{"formula": "BaLa", "sg": "P-6m2", "xc": "HSE06", "incompressibility [GPa]": 15}
{"formula": "Mg2ZnO3", "sg": "I4/mmm", "case": "-0.8% [001] uniaxial strain", "xc": "HSE06", "computed electronic band gap [eV]": 4.34}
{"formula": "CaGa2Al2", "sg": "P4/nmm", "measured": "CaGa2Al2 (I4/mmm): volume 20.16 Å³/atom (diffraction)", "xc": "LDA", "atomic volume [Å³/atom]": 19.4}
{"formula": "ScGa2Al2N5", "sg": "R3m", "case": "+1% equibiaxial strain in (0001)", "xc": "HSE12", "remark": "without LO-TO splitting", "ω_max(Γ) [cm^-1]": 820}
{"formula": "NiAs-type NbS", "sg": "P63/mmc", "case": "-3% equibiaxial strain in (10-10)", "measured": "unstrained NbS (P63/mmc): volume 15.42 Å³/atom (diffraction)", "xc": "HISS", "atomic volume [Å³/atom]": 14.7}
{"formula": "Cu2HgSiSSe3", "sg": "Cm", "xc": "HSE03", "atomic volume [Å³/atom]": 22.0}
{"formula": "BaNi2Pb2O7", "sg": "I4/mmm", "xc": "HSE06", "remark": "not the ground state", "incompressibility [GPa]": 138}
{"formula": "HfTe2", "sg": "P63mc", "case": "at p = 6 GPa", "xc": "r²SCAN+D3(BJ)", "remark": "without LO-TO splitting", "ω_max(Γ) [cm^-1]": 208}
{"formula": "In4P3As", "sg": "P3m1", "case": "+2.4% uniaxial strain along [0001], other dimensions held", "xc": "HSE06", "computed electronic band gap [eV]": 0.80}
{"formula": "HfMo2O8", "sg": "P-3m1", "case": "under biaxial strain of -3.6% in the (0001) plane, other dimensions fixed", "xc": "r²SCAN+D3(BJ)", "remark": "without LO-TO splitting", "ω_max(Γ) [cm^-1]": 1078}
{"formula": "SrMgAgSn2", "sg": "I-4m2", "case": "-3% [001] uniaxial strain", "xc": "HSE06", "remark": "doubtful", "energy difference ΔE with respect to the unstrained lattice [meV/atom]": 6.727}
{"formula": "CaAu3B", "sg": "P-6m2", "xc": "PBEsol", "density of states within about 0.2 eV of the Fermi energy [states/eV per atom]": 0.379, "direction-averaged Drude plasma frequency [eV]": 6.240, "ħω_p,ab [eV]": 5.162, "Drude ħω_p (c-axis component) [eV]": 7.969, "⟨ρλ⟩ (orientational average) [10⁻¹⁶ Ω m²]": 11.18, "product of resistivity and electron mean free path in the ab plane [10⁻¹⁶ Ω m²]": 14.87}